Computed values

| Compound | Symmetry | System | Functional | Remark | Result | measured |
|---|---|---|---|---|---|---|
| CsRbHOCl | P1 | -0.75% biaxial strain in the (001) plane | HSE06 | - | atomic volume 28 Å3/atom | - |
| hexagonal AuPt | P63/mmc, hexagonal | - | r²SCAN | - | intrinsic resistivity at 300 K 6 μΩ·cm | Au0.5Pt0.5 (alloy): resistivity = 43.5 μΩ cm (quenched single-phase solid solution, approximate maximum near 50% Au) |
| tetragonal SnZn3Te4 | I-42m, tetragonal | - | PET-OMat-S (machine-learned potential) | - | atomic volume 33 Å3/atom | - |
| HfZr2TaN4 | P3m1 | - | LDA | - | atomic volume 11 Å3/atom | - |
| rhombohedral MgZn3Sc4 | R-3m, rhombohedral | - | HSE06 | - | density of states within about 0.2 eV of the Fermi energy 0.534 states/eV per atom | - |
| orthorhombic TaYN2O | Pmc21, orthorhombic | - | PBEsol | without LO-TO splitting | highest Γ-point phonon frequency 917 cm-1 | - |
| rhombohedral HgZrSe2 | R-3m, rhombohedral | - | PBEsol | - | bulk modulus B0 23 GPa | - |
| tetragonal Zn2La3Ge | P4/mmm, tetragonal | - | PBEsol | without LO-TO splitting | highest Γ-point phonon frequency 151 cm-1 | - |
| tetragonal NbZrHf2N4 | P4mm, tetragonal | - | PET-OMat-S (machine-learned potential) | - | single-crystal elastic constant C44 87.56 GPa; Poisson's ratio (Voigt–Reuss–Hill average) 0.285; aggregate compressional wave velocity VP 6.326 km s⁻¹; speed of sound (shear waves, polycrystal) 3.469 km s⁻¹; θD^el 507.9 K | - |
| orthorhombic WVNb | Imma, orthorhombic | - | LDA | - | calculated band gap 0.0 eV | - |
| hexagonal YO (yttrium monoxide) | P63/mmc, hexagonal | - | HSE06 | doubtful | mean carrier speed at the Fermi energy 5.991 10⁵ m/s | - |
| monoclinic Ir3Mn | P2/m, monoclinic | - | HSE06 | - | atomic volume 14 Å3/atom | - |
| RuP4 | C2221 | - | SevenNet-0 (machine-learned potential) | - | atomic volume 16 Å3/atom | RuP4 (P-1): volume = 15.44 Å³/atom (diffraction) |
| In4GaP4As | I-4m2 | at 0.5 GPa | PBEsol | - | atomic volume 25 Å3/atom | - |
| orthorhombic MgCaGe | Pnma, orthorhombic | - | HSE06 | - | calculated minimum direct band gap 0.412 eV | - |
| tetragonal BaLi2P2 | I4/mmm, tetragonal | - | SCAN+rVV10 | - | atomic volume 20 Å3/atom | - |
| MnP-type nickel germanide | - | -0.8% biaxial strain in the (010) plane | PBEsol | - | density of states within about 0.2 eV of the Fermi energy 0.298 states/eV per atom; energy difference ΔE with respect to the unstrained lattice 0.551 meV atom⁻¹; mean biaxial stress (tension positive) -1.106 GPa | - |
| EuMnSbF | Pmmn | at 3 GPa | HSE06 | - | calculated band gap 1.1 eV | - |
| MnHfCl6 | R-3 | - | r²SCAN | - | calculated band gap 3.1 eV | - |
| rhombohedral Hg2Pb2Se3Te | R3m, rhombohedral | - | HSE06 | - | calculated band gap 0.8 eV | - |
| orthorhombic LaAlO3 (LAO) | Imma, orthorhombic | - | PET-OMAD-S (machine-learned potential) | - | atomic volume 11 Å3/atom | LaAlO3 (Pm-3m): volume = 11.08 Å³/atom (diffraction) |
| orthorhombic GeTe (germanium telluride) | Cmcm, orthorhombic | - | r²SCAN+rVV10 | - | density of states within about 0.2 eV of the Fermi energy 0.186 states/eV per atom; mean carrier speed at the Fermi energy 5.717 10⁵ m/s | - |
| monoclinic TlAuBr4 | C2/m, monoclinic | -1.5% biaxial strain in the (010) plane | r²SCAN+rVV10 | without LO-TO splitting | highest Γ-point phonon frequency 243 cm-1 | - |
| δ-Pd2Al3 | P-3m1 | - | HSE06 | without LO-TO splitting | highest Γ-point phonon frequency 334 cm-1 | - |